Calculated properties

Within PET-OMat-S (machine-learned potential), Lu₂RuFeSi₂ [P4̄m2] is found to have an elastic constant C44 of 50.71 GPa.
Measurements on ZrO2 (P42/nmc) find a Poisson's ratio of 0.31 (298 K, partially stabilised with 3 mol% Y2O3). Measurements on ZrO2 (phase not stated) find a longitudinal speed of sound of 7020 m/s (ceramic, sample density 5.70 g/cm3) and a transverse speed of sound of 3660 m/s (ceramic, sample density 5.70 g/cm3). ZrO2 [P42/nmc] was studied in SevenNet-l3i5 (machine-learned potential), where its elastic constant C44 equals 6.85 GPa, its Poisson's ratio (Hill average) equals 0.376, its longitudinal speed of sound in a polycrystal equals 6.096 km/s, its transverse speed of sound in a polycrystal equals 2.719 km/s and its elastic Debye temperature equals 401.8 K.
Fe₂PtNi [I4/mmm] was studied in EAM (force field), where its elastic constant C44 equals 88.72 GPa, its Poisson's ratio (Hill average) equals 0.380, its longitudinal speed of sound in a polycrystal equals 4.260 km/s, its transverse speed of sound in a polycrystal equals 1.873 km/s and its elastic Debye temperature equals 276.7 K.
Within MACE-MPA-0 (machine-learned potential), CoNiTi₂O₆ [R3] is found to have an elastic constant C44 of 64.44 GPa.
Within PET-MAD-S 1.6 (machine-learned potential), Na4BaS2Br2 [P4/mmm] (remark: doubtful: the cell is unstable against strain in DFT) is found to have an elastic constant C44 of 6.10 GPa, a Poisson's ratio (Hill average) of 0.336, a longitudinal speed of sound in a polycrystal of 3.444 km/s, a transverse speed of sound in a polycrystal of 1.712 km/s and an elastic Debye temperature of 181.1 K.
Within Stillinger-Weber (force field), Hg2ZnS3 [P3m1] is found to have an elastic constant C44 of 23.45 GPa, a Poisson's ratio (Hill average) of 0.349, a longitudinal speed of sound in a polycrystal of 4.196 km/s, a transverse speed of sound in a polycrystal of 2.018 km/s and an elastic Debye temperature of 236.9 K.
Hf₂ZrNbN₄ [P6̄m2] was studied in PET-MAD-S 1.6 (machine-learned potential), where its elastic constant C44 equals 156.9 GPa, its Poisson's ratio (Hill average) equals 0.193, its longitudinal speed of sound in a polycrystal equals 6.566 km/s, its transverse speed of sound in a polycrystal equals 4.048 km/s and its elastic Debye temperature equals 590.6 K.
ordered AlAs₀.₅Sb₀.₅ [P4̄m2] was studied in PET-OMAD-S+D3(BJ) (machine-learned potential), where its elastic constant C44 equals 42.85 GPa, its Poisson's ratio (Hill average) equals 0.279, its Vickers hardness (empirical estimate) equals 4.877 GPa, its longitudinal speed of sound in a polycrystal equals 5.039 km/s, its transverse speed of sound in a polycrystal equals 2.792 km/s and its elastic Debye temperature equals 316.2 K.
Within PET-OMat-S (machine-learned potential), NbSiBi [P4/nmm] is found to have an elastic constant C44 of 96.31 GPa, a Poisson's ratio (Hill average) of 0.222, a longitudinal speed of sound in a polycrystal of 4.793 km/s, a transverse speed of sound in a polycrystal of 2.864 km/s and an elastic Debye temperature of 348.1 K.
Within PET-OMat-S (machine-learned potential), TaSi₇C₈ [P3m1] is found to have an elastic constant C44 of 80.70 GPa.
NiCu₅Al₂ [R3̄m] was studied in EAM (force field), where its elastic constant C44 equals 27.25 GPa, its Poisson's ratio (Hill average) equals 0.387, its longitudinal speed of sound in a polycrystal equals 4.738 km/s, its transverse speed of sound in a polycrystal equals 2.032 km/s and its elastic Debye temperature equals 290.1 K.
Within PET-OMAD-S (machine-learned potential), TiNbN₂ [P6̄m2] is found to have an elastic constant C44 of 120.3 GPa.
SnSi₅ [P3m1] was studied in PBEsol, where its elastic constant C44 equals 43.68 GPa, its Poisson's ratio (Hill average) equals 0.263, its Vickers hardness (empirical estimate) equals 6.693 GPa, its longitudinal speed of sound in a polycrystal equals 6.530 km/s, its transverse speed of sound in a polycrystal equals 3.703 km/s and its elastic Debye temperature equals 436.2 K.
As measured, GeO2 (P3221) has a C44 of 38.6 GPa (single crystal, Brillouin scattering), a longitudinal speed of sound of 4.1 km/s (α-quartz, polycrystal) and a transverse speed of sound of 2.55 km/s (α-quartz, polycrystal). As measured, GeO2 (amorphous) has a Poisson's ratio of 0.21. As measured, GeO2 (rutile, P42/mnm) has a Debye temperature of 773.3 K (293 K, from elastic constants, Hill average of single-crystal elastic constants, ultrasonic pulse). Within SevenNet-l3i5 (machine-learned potential), α-quartz GeO₂ [P3₂21] is found to have an elastic constant C44 of 33.57 GPa, a Poisson's ratio (Hill average) of 0.227, a longitudinal speed of sound in a polycrystal of 4.274 km/s, a transverse speed of sound in a polycrystal of 2.540 km/s and an elastic Debye temperature of 344.1 K.
Within GFN1-xTB (tight binding), Cu₃AgBr₄ [P4̄3m] is found to have an elastic constant C44 of 11.87 GPa, a Poisson's ratio (Hill average) of 0.411, a longitudinal speed of sound in a polycrystal of 3.481 km/s, a transverse speed of sound in a polycrystal of 1.355 km/s and an elastic Debye temperature of 154.2 K.
Li₂TaNbO₆ [R3̄] was studied in MACE-MPA-0 (machine-learned potential), where its elastic constant C44 equals 105.3 GPa, its Poisson's ratio (Hill average) equals 0.225, its longitudinal speed of sound in a polycrystal equals 6.817 km/s, its transverse speed of sound in a polycrystal equals 4.063 km/s and its elastic Debye temperature equals 601.7 K.
Within Stillinger-Weber (force field), CdHgZnSe₃ [P3m1] is found to have an elastic constant C44 of 21.20 GPa, a Poisson's ratio (Hill average) of 0.306, a longitudinal speed of sound in a polycrystal of 3.738 km/s, a transverse speed of sound in a polycrystal of 1.975 km/s and an elastic Debye temperature of 221.8 K.
CoCuAl₂ [P4/mmm] was studied in PET-OMat-S (machine-learned potential), where its elastic constant C44 equals 111.3 GPa, its Poisson's ratio (Hill average) equals 0.296, its longitudinal speed of sound in a polycrystal equals 6.230 km/s, its transverse speed of sound in a polycrystal equals 3.356 km/s and its elastic Debye temperature equals 481.3 K.
Within PET-OMAD-S (machine-learned potential), Ti2NCl [P-6m2] is found to have an elastic constant C44 of 118.7 GPa, a Poisson's ratio (Hill average) of 0.192, a longitudinal speed of sound in a polycrystal of 7.521 km/s, a transverse speed of sound in a polycrystal of 4.643 km/s and an elastic Debye temperature of 667.5 K.
ordered Cd₀.₈Zn₀.₂O [R3̄m] was studied in SevenNet-0 (machine-learned potential), where its elastic constant C44 equals 41.34 GPa, its Poisson's ratio (Hill average) equals 0.380, its longitudinal speed of sound in a polycrystal equals 5.017 km/s, its transverse speed of sound in a polycrystal equals 2.210 km/s and its elastic Debye temperature equals 316.4 K.
Within PET-OMAD-S+D3(BJ) (machine-learned potential), ordered In₀.₇₅Ga₀.₂₅Se [P3m1] is found to have an elastic constant C44 of 8.86 GPa.
La₃FeAl₂O₉ [P4/mmm] was studied in PET-OMat-S (machine-learned potential), where its elastic constant C44 equals 124.5 GPa, its Poisson's ratio (Hill average) equals 0.206, its longitudinal speed of sound in a polycrystal equals 6.845 km/s, its transverse speed of sound in a polycrystal equals 4.163 km/s and its elastic Debye temperature equals 611.6 K.
Within SevenNet-l3i5 (machine-learned potential), KBiNb2O6 [P4/mmm] is found to have an elastic constant C44 of 12.01 GPa.
CoNiSn [P3m1] was studied in PET-OMat-S (machine-learned potential), where its elastic constant C44 equals 15.07 GPa, its Poisson's ratio (Hill average) equals 0.404, its longitudinal speed of sound in a polycrystal equals 4.453 km/s, its transverse speed of sound in a polycrystal equals 1.787 km/s and its elastic Debye temperature equals 251.0 K.
Mo₃InS₃ [P6₃/m] was studied in LDA, where its elastic constant C44 equals 29.35 GPa, its Poisson's ratio (Hill average) equals 0.259, its longitudinal speed of sound in a polycrystal equals 3.637 km/s, its transverse speed of sound in a polycrystal equals 2.074 km/s and its elastic Debye temperature equals 259.7 K.
Within PET-OMAD-S (machine-learned potential), Sn3Si5C4Ge4 [P3m1] is found to have an elastic constant C44 of 45.34 GPa, a Poisson's ratio (Hill average) of 0.290, a Vickers hardness (empirical estimate) of 7.116 GPa, a longitudinal speed of sound in a polycrystal of 5.665 km/s, a transverse speed of sound in a polycrystal of 3.080 km/s and an elastic Debye temperature of 394.4 K.
Within PBE+D3, Li₃Pb [Fm3̄m] is found to have an elastic constant C44 of 35.12 GPa and a Poisson's ratio (Hill average) of 0.230.
Within PET-OMat-S (machine-learned potential), VSiC₂ [P6₃mc] is found to have an elastic constant C44 of 50.60 GPa.
antiperovskite ZnCo₃C was studied in LDA, where its elastic constant C44 equals 98.64 GPa, its largest spin moment on one atom equals 0.342 μB, its Poisson's ratio (Hill average) equals 0.289, its longitudinal speed of sound in a polycrystal equals 7.116 km/s, its transverse speed of sound in a polycrystal equals 3.875 km/s and its elastic Debye temperature equals 601.6 K.
Within PET-OMAD-S (machine-learned potential), Y₂Sc₂GaN₅ [R3m] is found to have an elastic constant C44 of 87.97 GPa, a Poisson's ratio (Hill average) of 0.285, a longitudinal speed of sound in a polycrystal of 7.407 km/s, a transverse speed of sound in a polycrystal of 4.061 km/s and an elastic Debye temperature of 588.5 K.
Zn₂Sc₂S₅ [P3̄m1] was studied in PET-OMat-S+D3(BJ) (machine-learned potential), where its elastic constant C44 equals 20.06 GPa and its Poisson's ratio (Hill average) equals 0.264.
Within PET-MAD-S 1.6 (machine-learned potential), TiAl₅ [P3̄m1] is found to have an elastic constant C44 of 14.14 GPa, a Poisson's ratio (Hill average) of 0.378, a longitudinal speed of sound in a polycrystal of 6.155 km/s, a transverse speed of sound in a polycrystal of 2.722 km/s and an elastic Debye temperature of 361.7 K.